Computed values

formula & space group & case & theory & remark & result & measured \\
\hline
alpha-SnSe & Pnma & sheet, 4 layers & DFT (LDA) & - & valence band maximum below the vacuum level 4.6 eV & SnSe (orthorhombic (GeS-type, Pnma)): ionisation energy 4.92 eV ((100) face, XPS secondary cut-off) \\
rh-In$_{2}$O$_{3}$ & - & - & HSE06@PBE & - & calculated E$_{g}$ 2.7 eV & optical gap 3.7 eV (corundum (α)) \\
(11-20) CuZnS$_{2}$ surface & #156 & thickness t = 3.8 Å & DFT-PBE & - & E$_{surf}$ 0.3 J/m² & - \\
ZrWN2 & P-6m2 & (11-20) surface, 5.5 Å film & DFT-PBEsol & - & E$_{surf}$ 1.0 J/m² & - \\
(11-20) SrZrO$_{2}$ surface & #160 & thickness t = 5.4 Å & DFT (r2SCAN) & - & E$_{surf}$ 0.5 J/m² & - \\
Hf3Ta9In10 & C2/m & - & DFT (r2SCAN) & doubtful: it includes the strain energy of another functional's geometry & mixing energy relative to Ta$_{6}$In$_{5}$ and Hf$_{6}$In$_{5}$ in the P63/mmc structure -2.036 meV atom⁻¹ & - \\
Hf$_{2}$Pd & - & slab cut parallel to the (100) plane, ~8 Å thick & r2SCAN+D3(BJ) & - & electron work function 3.7 eV & - \\
InGaN2 & Cm & (010) surface, 5.0 Å film & vdW-DF2 & - & valence band maximum below the vacuum level 5.5 eV & - \\
InGaSb2 & Pmn21 & (100) surface, 8.8 Å film & DFT-PBEsol & doubtful: it includes the strain energy of another functional's geometry & E$_{surf}$ 0.4 J/m² & - \\
Nb$_{4}$SiCN$_{2}$ & #139 & - & DFT (r2SCAN) & doubtful: the cell and its end members may not have kept one structure & mixing energy relative to Nb$_{2}$CN and Nb$_{2}$SiN in the P4/mmm structure 109.1 meV atom⁻¹ & - \\
(10-10) δ′-NbN surface & #194 & thickness t = 10.2 Å & DFT (r2SCAN) & doubtful: it includes the strain energy of another functional's geometry & E$_{surf}$ 2.4 J/m² & - \\
ordered SnSSe$_{0.5}$Te$_{0.5}$ & #156 & I substitutional on Te (ITe), biaxially strained by +1% in the ordered crystal's own (0001) plane, 1 out of 4 & PBE+D3(BJ) & - & density of states within about 0.4 eV of the Fermi energy 0.243 states/eV per atom & - \\
YSc2N3 & - & (110) film, about 9 Å thick ({100} on the underlying cubic axes), with Ga for the outermost Y & DFT-PBEsol & - & EA 4.1 eV & - \\
NbMoGe$_{2}$Si$_{2}$ & #6 & - & DFT-PBE & - & formation enthalpy -0.3 eV/atom & - \\
Zr5C2N3 & R-3m & - & DFT-PBEsol & - & lattice parameter along the a axis 3.257 Å; unit-cell parameter c 39.85 Å & - \\
(100) CoPd surface & #12 & thickness t = 17.4 Å & DFT-PBE & - & density of states within about 0.2 eV of the Fermi energy 1.224 states/eV per atom; spin polarisation of the electronic states near the Fermi level -78.71 %; maximum spin magnetic moment on a single atom 2.016 Bohr magnetons & - \\
(11-20) In$_{3}$PAs$_{2}$ surface & #156 & thickness t = 6.5 Å & DFT-PBE & - & valence band maximum below the vacuum level 5.0 eV & - \\
AgCuNiSn & Pm & In substituting for Ag (next to 2 Ag, 2 Cu, 4 Ni and 4 Sn), 12.5% In & DFT-PBEsol & - & density of states within about 0.4 eV of the Fermi energy 0.426 states/eV per atom & - \\
β-HgS & F-43m & (110) surface, 4.2 Å film & r2SCAN+rVV10 & doubtful: it includes the strain energy of another functional's geometry & E$_{surf}$ 0.3 J/m² & - \\
Ge4Si3C & P3m1 & - & PET-OMAD-S (machine-learned potential) & - & formation enthalpy 0.3 eV/atom & - \\
(100) In$_{2}$GaP$_{3}$ surface & #119 & thickness t = 8.1 Å & DFT-PBEsol & - & EA 4.1 eV & - \\
tetradymite-type Sb$_{2}$SeTe$_{2}$ & - & 2D form, 1 monolayer & hybrid DFT (HSE06) & - & EA 4.1 eV & - \\
Al2O3 & R-3 & (11-20) surface, 4.8 Å film & HSE06@PBE & - & calculated E$_{g}$ 5.3 eV & bulk Al2O3 (phase not stated): band gap 9.0 eV (bulk) \\
Sn$_{3}$PtS$_{2}$Se$_{6}$ & - & 2D form & DFT (LDA) & doubtful & valence band maximum below the vacuum level 6.0 eV & - \\
4H-SiC & P63mc & N substituting for C (site 1 of 2), 1 in 16 & DFT-PBE & - & lattice parameter along the a axis 3.098 Å; unit-cell parameter c 10.11 Å; average distance from the dopant site to its 4 nearest neighbors 1.934 Å; per-atom volume change ΔV/V$_{0}$ -0.494 % & - \\
(11-20) MoRu surface & #187 & thickness t = 9.6 Å & DFT-PBEsol & - & mean nearest-neighbor separation 2.583 Å; vertical distance between the film's topmost and bottommost nuclei 7.958 Å; shortest nearest-neighbor distance 2.538 Å & - \\
(11-20) ordered KPbP$_{0.5}$Sb$_{0.5}$ surface & #156 & thickness t = 6.7 Å & DFT-PBE & - & EA 2.9 eV & - \\
ordered Hf$_{0.5}$Ti$_{0.5}$SSe & #6 & 2D form, 2-layer stack & DFT (LDA) & - & electron work function 5.8 eV & - \\
ordered Sn$_{0.5}$Ge$_{0.5}$Se$_{2}$ & - & 2D form & HSE06@PBE & - & EA 5.5 eV & - \\
As$_{2}$S$_{3}$ & - & neutral S vacancy (VS) (site 2 of 2) in a sheet, 30-atom simulation cell & revPBE+D3(BJ) & - & valence band maximum below the vacuum level 5.7 eV & - \\
ordered InAl$_{0.5}$Ga$_{0.5}$O$_{3}$ & #146 & neutral Ga on the In site (GaIn) (site 1 of 2), relative to the pure elements, supercell of 40 atoms & LAK & doubtful: it includes the strain energy of another functional's geometry & energy of formation -0.4 eV & - \\
(100) BaCa$_{2}$As$_{2}$ surface & #36 & thickness t = 4.6 Å & HSE06@PBE & - & EA 2.2 eV & - \\